Experimentally, unstrained SiC (2H wurtzite, P63mc) has a density of 3.2 g/cm³ (single crystal, X-ray density, X-ray diffraction). Experimentally, unstrained SiC (2H, P63mc) has a = 3.08 Å (approximate value). DFT-PBE gives 2H-silicon carbide (P63mc) (uniaxially strained by +1% along [0001]) a cell parameter a of 3.089 Å, a length of lattice vector c of 5.125 Å, a volumetric mass density of 3.144 g/cc, a mean distance to the closest neighbouring atom of 1.895 Å, a shortest C–neighbor distance in the first coordination shell of 1.895 Å and a maximum distance from C to its first-shell neighbors of 1.921 Å.

DFT (LDA) gives monoclinic InN3Sc2 (C2/m) ((001) biaxial strain, ε = -1.6%) a cell parameter a of 10.37 Å, a b-axis length of 3.134 Å, a length of lattice vector c of 9.105 Å, a volumetric mass density of 6.123 g/cc, a mean distance to the closest neighbouring atom of 2.189 Å and a shortest N–neighbor distance in the first coordination shell of 2.171 Å.

DFT-PBEsol gives CuPt-ordered In0.5Ga0.5As (R3m) ((0001) biaxial strain, ε = +2.4%) a cell parameter a of 4.255 Å, a length of lattice vector c of 20.16 Å, a volumetric mass density of 5.269 g/cc, a mean distance to the closest neighbouring atom of 2.520 Å, a shortest Ga–neighbor distance in the first coordination shell of 2.451 Å and a maximum distance from Ga to its first-shell neighbors of 2.560 Å.

DFT-PBEsol gives tetragonal N2Ti2Zn (P4mm) (at p = 10 GPa) a cell parameter a of 3.843 Å, a length of lattice vector c of 4.502 Å, a volumetric mass density of 4.723 g/cc, a mean distance to the closest neighbouring atom of 1.931 Å and an average distance from the Zn site to its first coordination shell of 1.896 Å.

PBE+U predicts that monoclinic BMn3O7P (Cm) has a cell parameter a of 10.20 Å, a b-axis length of 13.21 Å, a length of lattice vector c of 5.081 Å and a conventional unit-cell parameter β of 119.8 deg.

DFT-PBEsol gives rhombohedral ordered CuSn0.5Ge0.5O3 (R3) (at p = 4 GPa) a cell parameter a of 5.120 Å, a length of lattice vector c of 13.56 Å, a volumetric mass density of 6.709 g/cc, a mean distance to the closest neighbouring atom of 1.945 Å and an average nearest-neighbor distance at the 6-coordinate Cu site of 2.088 Å.

r2SCAN+D3(BJ) predicts that MoReSe4 (P-6m2) has a cell parameter a of 3.337 Å, a length of lattice vector c of 12.75 Å, a volumetric mass density of 8.076 g/cc, a mean distance to the closest neighbouring atom of 2.519 Å, a shortest Mo–neighbor distance in the first coordination shell of 2.535 Å and a maximum distance from Mo to its first-shell neighbors of 2.535 Å.

As measured, Sb (R-3m) has a = 4.3, c = 11.24 Å (A7, hexagonal axes) and a density of 6.62 g/cm³ (trigonal, 293 K). DFT-PBE gives A7 antimony a cell parameter a of 4.379 Å, a length of lattice vector c of 11.48 Å, a volumetric mass density of 6.365 g/cc, a mean distance to the closest neighbouring atom of 2.954 Å, a shortest Sb–neighbor distance in the first coordination shell of 2.954 Å and a maximum distance from Sb to its first-shell neighbors of 2.954 Å.

DFT-PBEsol gives ZnGeN2 (P3m1) (+2.25% biaxial strain in the (0001) plane) a cell parameter a of 3.243 Å, a length of lattice vector c of 5.232 Å, a volumetric mass density of 5.783 g/cc, a mean distance to the closest neighbouring atom of 1.891 Å, a maximum distance from N to its first-shell neighbors of 2.081 Å and a strain along the (0001) plane normal of -1.070 %.

PBE+U predicts that Na3MgCo2F9 (P4/mmm) has a cell parameter a of 3.980 Å and a length of lattice vector c of 12.23 Å.

DFT (r2SCAN) gives trigonal Al3C4Nb3 (P3m1) (at p = 5 GPa) a cell parameter a of 3.114 Å, a length of lattice vector c of 14.59 Å, a volumetric mass density of 5.527 g/cc, a mean distance to the closest neighbouring atom of 2.093 Å and an average distance from the Al site to its first coordination shell of 2.107 Å.

In the lab, unstrained TaAl3 (I4/mmm) shows a = 3.842, c = 8.553 Å (diffraction). In the lab, unstrained TaAl3 (I4/mmm) shows a density of 7.02 g/cm³ (298 K). DFT-PBE predicts that D022 tantalum trialuminide (I4/mmm) (uniaxially strained by -2% along [001]) has a cell parameter a of 3.875 Å, a length of lattice vector c of 8.402 Å, a volumetric mass density of 6.894 g/cc, a mean distance to the closest neighbouring atom of 2.740 Å, a shortest Al–neighbor distance in the first coordination shell of 2.740 Å and a maximum distance from Al to its first-shell neighbors of 2.858 Å.